amorphous multicomponent oxide with In, Ga and Zn cations in a mole ratio of 10:1:1, O atom (bonded to 3 In and 1 Zn; 3.12 Å from the defect) at an O vacancy (charge 0; the missing O was bonded to 3 In; nearest metals In at 2.0 Å, In at 2.1 Å, In at 2.3 Å, In at 2.9 Å and Zn at 3.2 Å) / HSE06 on r2SCAN geometries (remark: such values missed their lab check; a learned potential made the glass; it may ionize in a larger cell) / ¹⁷O NMR quadrupolar coupling parameter C_Q -2.01 MHz
gas-phase dissociative electron attachment e⁻ + SnCl(NMe2)2 → Sn(NMe2)2 + Cl⁻ / B2GP-PLYP-D3(BJ)//ωB97X-D3(BJ) (remark: not checked against measurements) / thermochemical threshold E_th(0 K) -1.31 eV
the gas-phase reaction [InCl2(NMe2)]2 → 2 InCl2(NMe2) / ωB97M(2)//PBE0-D3(BJ) (remark: not checked against measurements) / enthalpy of dissociation at 298 K 257.1 kJ mol⁻¹
vacancy-compensated Y-doped ZrO2 (monoclinic, P21/c) with 6.25% Y on cation sites and 1.56% vacancies on O sites, stress-free, one quasi-random Zr30Y2O63 cell / DFT-HSE06 (remark: not checked against measurements) / computed band gap (counting any defect levels) 5.22 eV
CW (No. 187), freestanding (11-20) thin film (t = 1.17 nm), 8 atomic layers / DFT-r2SCAN (remark: magnetic here, unlike the bulk, perhaps spuriously) / relaxed interlayer spacing d_1,2 (layers numbered from the top) 1.322 Å / relaxed interlayer spacing d_2,3 (layers numbered from the top) 1.473 Å / relaxed interlayer spacing d_3,4 (layers numbered from the top) 1.452 Å
Si(100)-(2×1):F with one F on each dimer atom, etch step (*Ge)(*Si)(*SiF)SiF → the surface without it + SiF2(g) (SiF2 leaving, with its neighbour's F; Ge in place of one of the site's Si neighbours), 1.18 nm² cell / HSE06-D3(BJ)//r2SCAN+rVV10 (remark: r2SCAN+rVV10 missed its lab check on desorption; for the first to leave a perfect terrace) / energy change of reaction through to fully separated products 4.77 eV
sapphire (Al2O3), K interstitial (K_i) / DFT-r2SCAN / Bader charge of the K atom in charge state +1 0.60 e
rock-salt BiY / RPBE (remark: without dispersion, so weakly bound layers or chains may lie too far apart) / lattice parameter a 6.395 Å [measured: a = 6.261 Å]
gas-phase reaction e + GaOI → GaO + I⁺ + 2e / B2GP-PLYP-D3(BJ)//ωB97X-D3(BJ) (remark: not checked against measurements) / thermochemical threshold E_th(0 K) 13.10 eV
gaseous PO2Cl⁻, doublet, anion of: chlorodioxophosphorus / ωB97X-D3(BJ) / P(center)–O(ligand) distance 1.490 Å / P-Cl internuclear distance 2.205 Å / Cl–P–O angle 106 degrees / bond angle ∠(O–P–O) 125 degrees
gas-phase dissociation HfCpCl2 → HfCl2 + Cp / PBE0-D3(BJ)//ωB97X-D3(BJ) (remark: not checked against measurements) / bond dissociation energy at 0 K 4.69 eV
gas-phase fragmentation pathway [ReH]⁺ → [H]⁺ + Re / ωB97M-V//ωB97X-D3(BJ) (remark: not checked against measurements) / fragmentation energy at 0 K 7.94 eV
adsorbed SiI4 on the Mo–Si-terminated t-MoSi2(110) surface (t = tetragonal) / rev-vdW-DF2 (remark: this method missed its lab check on binding energies) / adsorption free energy in the harmonic approximation at 200 °C and 10 Pa -1.89 eV / adsorption free energy in the harmonic approximation at 300 °C and 10 Pa -1.62 eV / adsorption free energy in the harmonic approximation at 400 °C and 10 Pa -1.36 eV
beta-N4Si3, Ge substituting for Si next to the H interstitial (Ge_Si–H_i), charge 0, spin 1/2, about Cs symmetry, nucleus: Si with 4 N at 1.71 to 1.74 Å, 2.91 Å from the atom with the most spin, mean of 2 alike / DFT-HSE06 (remark: this charge is never the stable one) / spin density integrated over the atom's Voronoi cell 0.001 electrons / s-orbital spin population in the atom's PAW sphere -0.001 electrons / atomic d spin population ρ_d (PAW sphere) 0.001 electrons
zinc-blende Si0.5Ge0.5, Si-site vacancy (V_Si), an ordered alloy, net spin 2 μB at charge -2 and 1 μB at charge -3 / DFT-HSE06 (remark: the spin is unsure; such values missed their lab check) / emission linewidth at 0 K for hole capture by the -3 charge state 0.09 eV
gaseous V(NtBu)I3 / PBE0-D3(BJ) / molecular dipole 3.76 D / HOMO eigenvalue -7.32 eV / computed E_LUMO − E_HOMO 3.90 eV / ZPE correction to the electronic energy 339.7 kJ mol⁻¹ / S° at T = 298 K 509 J/(mol K) / harmonic frequency of the mode with the highest IR intensity 1315 cm⁻¹